Formula & Space group & Case & Functional & Remark & Result & observed \\
\hline
In0.8125Ga0.1875As0.6875P0.3125/In0.375Al0.625As0.75P0.25 on InP(001) & - & - & HSE06 + SOC & - & conduction band offset (In$_{0.375}$Al$_{0.625}$As$_{0.75}$P$_{0.25}$ relative to In$_{0.8125}$Ga$_{0.1875}$As$_{0.6875}$P$_{0.3125}$) 0.775 eV; valence band offset (In$_{0.8125}$Ga$_{0.1875}$As$_{0.6875}$P$_{0.3125}$ relative to In$_{0.375}$Al$_{0.625}$As$_{0.75}$P$_{0.25}$) 0.247 eV; theoretical band gap of In$_{0.8125}$Ga$_{0.1875}$As$_{0.6875}$P$_{0.3125}$ 0.728 eV; theoretical band gap of In$_{0.375}$Al$_{0.625}$As$_{0.75}$P$_{0.25}$ 1.75 eV & - \\
trigonal InGeSbO$_6$ & P321, trigonal & partner: Ag(001) & DFT-r2SCAN & - & r2SCAN work of adhesion to Ag(001) 0.80 J/m²; W$_{ad}$/W$_{coh}$ with Ag(001) (r2SCAN) 0.40; interfacial energy with Ag(001) (r2SCAN) 1.78 J/m² & - \\
hexagonal GaTa$_2$Zr$_2$B$_6$ & P-6m2, hexagonal & - & DFT-r2SCAN & - & magnetization M 0.0 μB per atom & - \\
hexagonal NbN (10-10)/PbS (100) stack & - & - & r²SCAN+rVV10 & - & shortest film–substrate distance 3.07 Å; interfacial dipole energy 1.08 eV & - \\
La3Ta2N6 & I4/mmm & partner: MgO(001), face: (1 0 0) & a learned potential, on a structure that it relaxed and DFT didn't & - & work of adhesion at the interface with MgO(001) by machine-learned force field (MLFF-optimised geometry, not DFT-optimised) 1.03 J/m² & - \\
orthorhombic TeO$_3$ & Cmcm, orthorhombic & - & DFT-HSE06 & - & theoretical band gap E$_g$ 2.7 eV & TeO3 (R-3c): optical gap 3.1 eV (at an unstated temperature, by diffuse reflectance) \\
tetragonal Be$_3$ZnLi$_2$B$_2$O$_8$ & P-4, tetragonal & - & DFT-r2SCAN & - & magnetization M 0.0 μB per atom & - \\
Ni (111)/InF$_3$ (0001) stack & - & - & r²SCAN+rVV10 & - & shortest film–substrate distance 1.99 Å; interfacial dipole energy -0.995 eV & - \\
bilayer with MoTeS on top of PtSeTe & - & - & r²SCAN+rVV10 with HSE06 band edges & unreliable, as it has next to no gap; this method failed a lab check: barrier for holes & valence band offset (PtSeTe relative to MoTeS) 1.20 eV & - \\
NaF (100)/CaF$_2$ (110) stack, lattice match 2 & - & - & r²SCAN+rVV10 & - & work of separation per unit area 0.508 J/m²; shortest film–substrate distance 2.34 Å; interfacial dipole energy -0.0970 eV & - \\
LaOF (001)/LaOCl (001) & - & - & r²SCAN+rVV10 with HSE06 band edges & - & valence band offset (LaOF relative to LaOCl) -0.0297 eV; conduction band offset (LaOF relative to LaOCl) 0.762 eV & - \\
InP (111)A/InSe (0001) (P6$_3$/mmc), lattice match 2 & - & - & r²SCAN+rVV10 with HSE06 band edges & - & valence band offset (InP relative to InSe) 1.01 eV; conduction band offset (InP relative to InSe) 1.27 eV & - \\
orthorhombic Hf$_3$N$_2$ & Immm, orthorhombic & partner: GaN(10-10), face: (0 0 1) & r²SCAN+rVV10 & - & interfacial adhesion work with GaN(10−10) computed using r2SCAN+rVV10 2.65 J/m²; interface energy γ$_{int}$ on GaN(10−10) from r²SCAN+rVV10 1.43 J/m² & - \\
orthorhombic Bi$_2$GeO$_5$ & Cmc2$_1$, orthorhombic & - & DFT-HSE06 & - & electron density-of-states effective mass (HSE06) 0.68 m₀; electron Fermi-surface complexity factor calculated with the HSE06 hybrid functional 1.2; effective mass m* of electrons along the axis of smallest mass from the HSE06 hybrid functional 0.45 m₀; maximum eigenvalue of the electron effective mass tensor at the HSE06 level 1.63 m₀; min[E$_{CB2}$(k) − E$_{CB1}$(k)] for k near the CBM (HSE06) 0.59 eV; assured electron Fermi-surface complexity factor N$_v$*K* at the HSE06 level 1.2 & - \\
Pt (111)/WS$_2$ (0001) stack & - & - & r²SCAN+rVV10 & this method failed a lab check: work of separation & work of separation per unit area 0.904 J/m² & - \\
orthorhombic Hf$_2$Ca$_3$O$_7$ & Cmc2$_1$, orthorhombic & - & DFT-r2SCAN & - & shear modulus of elasticity 79 GPa; Young's modulus of elasticity 201 GPa & - \\
Cs$_2$HgO$_2$ (110)/hexagonal GaN (11-20) stack & - & - & r²SCAN+rVV10 & - & work of separation per unit area 0.829 J/m²; shortest film–substrate distance 1.88 Å; interfacial dipole energy -2.28 eV & - \\
ZrN (100)/BaS (100) stack & - & - & r²SCAN+rVV10 & - & shortest film–substrate distance 2.82 Å; interfacial dipole energy 0.234 eV & - \\
hollandite TiO$_2$ & I4/m, tetragonal & - & DFT-r2SCAN & - & magnetization M 0.0 μB per atom & - \\
RbF (100)/CsICl$_2$ (12-32) & - & - & r²SCAN+rVV10 with HSE06 band edges & - & valence band offset (RbF relative to CsICl$_2$) -0.873 eV; conduction band offset (RbF relative to CsICl$_2$) 3.66 eV & - \\
ZnTe (110)/CdZnTe$_2$ (112) [zincblende (110)] & - & - & r²SCAN+rVV10 with HSE06 band edges & - & valence band offset (ZnTe relative to CdZnTe$_2$) 0.00481 eV; conduction band offset (ZnTe relative to CdZnTe$_2$) 0.509 eV & - \\
Fm-3m Pb(100) on F-43m ZnS(100) & - & - & r²SCAN+rVV10 & this method failed a lab check: work of separation & work of separation per unit area 0.532 J/m² & - \\
In0.6875Ga0.3125As0.8125P0.1875/In0.4375Al0.5625As0.5625P0.4375 on InP(001) & - & - & HSE06 + SOC & - & valence band offset (In$_{0.6875}$Ga$_{0.3125}$As$_{0.8125}$P$_{0.1875}$ relative to In$_{0.4375}$Al$_{0.5625}$As$_{0.5625}$P$_{0.4375}$) 0.352 eV; theoretical band gap of In$_{0.6875}$Ga$_{0.3125}$As$_{0.8125}$P$_{0.1875}$ 0.660 eV & - \\
Na7CuTa4Sb4O24 & P-4 & - & DFT-r2SCAN & - & crystal density 6.60 g/cm³; energy above the lowest-energy combination of other phases 32 meV atom⁻¹; cohesive energy 5.28 eV/atom & - \\